Computed values

[r²SCAN] LiAg2VO4 (Pmn21): magnetic moment = 0.00 μB per atom
[MACE-MPA-0 (machine-learned potential)] In2TiAlSbAs3 (Cm): shear modulus (Hill average) = 11.54 GPa, Young's modulus (Hill average) = 31.53 GPa
[PET-OMat-S (machine-learned potential)] Mn6NiAlC2 (P4/mmm): volume = 11.0 Å³ per atom
[r²SCAN] PbSrTa2O6 (P4/mmm, no. 123), +1.5% biaxial strain in the (110) plane: density of states within about 0.2 eV of the Fermi level = 0.364 states/eV per atom, energy relative to the unstrained cell = 4.647 meV/atom, mean in-plane stress, positive in tension = 3.684 GPa
[GGA-PBEsol] Ga3Al2BN6 (Cm, no. 8): volume = 10.1 Å³ per atom
[GW (G0W0@PBE)] CdI2-type HfSe2, -0.8% biaxial strain in the (0001) plane: calculated band gap = 0.84 eV; vs lab value: HfSe2 (P-3m1): band gap 1.13 eV (n-type)
[PET-OMat-S (machine-learned potential)] V3C2F (P-4m2): volume = 11.0 Å³ per atom
[GGA-PBEsol] MgAl2 (Fd-3m, no. 227), +0.75% biaxial strain in the (001) plane: density of states within about 0.2 eV of the Fermi level = 0.349 states/eV per atom, energy relative to the unstrained cell = 0.426 meV/atom, mean in-plane stress, positive in tension = 0.657 GPa
[GGA-PBE] ScGaIn2O6 (R3, no. 146): electron effective mass = 0.28 electron masses
[GGA-PBEsol] SrLaCuO4 (Cmmm, no. 65), -2.4% biaxial strain in the (001) plane, other dimensions held (remark: doubtful): mean in-plane stress, positive in tension = -9.228 GPa
[LDA] HfSi7C8 (P3m1, no. 156), on the lattice of GeSi7C8 (remark: without LO-TO splitting): highest zone-center phonon = 975 cm⁻¹
[MACE-MPA-0 (machine-learned potential)] CsInS2 (I4/mcm, no. 140): shear modulus (Hill average) = 11.14 GPa, Young's modulus (Hill average) = 28.20 GPa, elastic constant C11 = 34.40 GPa, elastic constant C12 = 9.73 GPa, elastic constant C13 = 3.12 GPa, elastic constant C33 = 91.71 GPa
[GGA-PBEsol] CuCrS2 (R3m, no. 160), +3% biaxial strain in the (0001) plane, other dimensions held: lowest optical phonon at the zone centre (negative if imaginary) = 74.69 cm⁻¹
[rev-vdW-DF2] Sn2PtS2Se4 (P3m1, no. 156): calculated band gap = 0.00 eV
[PBE+D3(BJ)] 2H-TaS2: lowest optical phonon at the zone centre (negative if imaginary) = 18.60 cm⁻¹
[PBE+D3(BJ)] ZrCl4 (P2/c, no. 13) (remark: doubtful): hole mass (harmonic mean over directions) = 1.810 m_e
[GGA-PBE] FeCoPd (P3m1): formation energy = 0.07 eV per atom
[GGA-PBEsol] HfVN2 (P4/mmm, no. 123): density = 10.54 g/cm³, mean distance to the nearest neighbour = 2.163 Å, lattice constant a = 3.059 Å, lattice constant c = 4.334 Å, mean distance from the V site to its 6 nearest neighbours = 2.164 Å
[r²SCAN] Ta2WCN2 (P-6m2, no. 187): density of states within about 0.2 eV of the Fermi level = 0.228 states/eV per atom
[GGA-PBEsol] MgGa2GeN4 (I-4), +1.5% biaxial strain in the (001) plane (remark: without LO-TO splitting): highest zone-center phonon = 681 cm⁻¹
[GGA-PBE] HfZrNb2O8 (P-4m2, no. 115), +1.5% biaxial strain in the (001) plane: calculated band gap = 0.00 eV
[PET-OMat-S (machine-learned potential)] TaNbV2N4 (Pm, no. 6), +1.5% uniaxial strain along [100]: volume = 10.0 Å³ per atom
[r²SCAN] CdZnTe2 (P3m1, no. 156): volume = 31.9 Å³ per atom
[r²SCAN+rVV10] WMoS4 (Pmma, no. 51), on the lattice of WMoSe4: calculated band gap = 0.66 eV; vs lab value: unstrained WMoS4 (alloy, P63/mmc): band gap 1.4 eV (photoluminescence at ambient conditions)
[GGA-PBEsol] ZrMoSi4 (P2, no. 3), -0.8% biaxial strain in the (010) plane: volume = 14.5 Å³ per atom
[HSE06@PBE] RbLiTa2O6 (R32, no. 155): calculated band gap = 4.16 eV
[PBE+D3(BJ)] InAlS3 (Cm, no. 8): static dielectric constant = 20.4
[HSE] C (R-3): calculated band gap = 4.59 eV; vs lab value: C (diamond, Fd-3m): band gap 5.47 eV (undoped)
[GGA-PBEsol] Ni4SiPd3 (Pm, no. 6), no spin: volume = 12.1 Å³ per atom
[GFN1-xTB (tight binding)] GeSi4C (P3m1, no. 156), +1% biaxial strain in the (0001) plane: density of states within about 0.2 eV of the Fermi level = 0.038 states/eV per atom, energy relative to the unstrained cell = 1.723 meV/atom, mean in-plane stress, positive in tension = 1.604 GPa
[r²SCAN+rVV10] CaSe2 (I4/mmm), +2% uniaxial strain along [001] (remark: without LO-TO splitting): highest zone-center phonon = 265 cm⁻¹
[PBE+D3(BJ)] Al4PAs3 (Pm): hole mass (harmonic mean over directions) = 0.320 m_e